DFT results

| Formula | Space group | Case | measured | Theory | Remark | Result |
|---|---|---|---|---|---|---|
| hP12-WB2 | P63/mmc | - | - | r2SCAN | - | surface energy of the most stable facet and termination in the B-rich limit 2.42 J m-2; work function of the most stable termination of the lowest-energy surface in the B-rich limit 4.70 eV |
| MnCo5Al6 | Cmmm | - | - | r2SCAN | - | ΔE_f -0.47 eV per atom |
| zinc-blende ZnS | F-43m | (110) surface | electron affinity 3.8 eV ((110) face, photoemission ionisation energy minus band gap), ionisation energy 7.5 eV ((110) face, photoemission) | r2SCAN+rVV10 | - | EA (semi-local DFT) 3.58 eV; ionization energy (IE) calculated with a semilocal XC functional 6.31 eV |
| ScIr5 | Cmmm | - | - | r2SCAN | - | shear modulus G 169 GPa; Young modulus 424 GPa |
| Li2GeN2 | P21/c | - | - | r2SCAN | - | V/N 10.0 A^3/atom |
| NaGaCl4 | P212121 | (102) surface | - | r2SCAN+rVV10 | perhaps lowered by a distortion | γ_surf 0.21 J m-2 |
| Ba2Fe6O11 | Pnnm | point defect H_{i} | - | r2SCAN | - | E_b of one added H atom 0.13 eV; volume occupied by a single inserted H atom 3.5 Å³; difference in total cell magnetic moment (with minus without one interstitial H atom) 1 Bohr magnetons |
| TaPd5Be4 | P4/mmm | - | - | r2SCAN | - | calculated E_g 0.00 eV |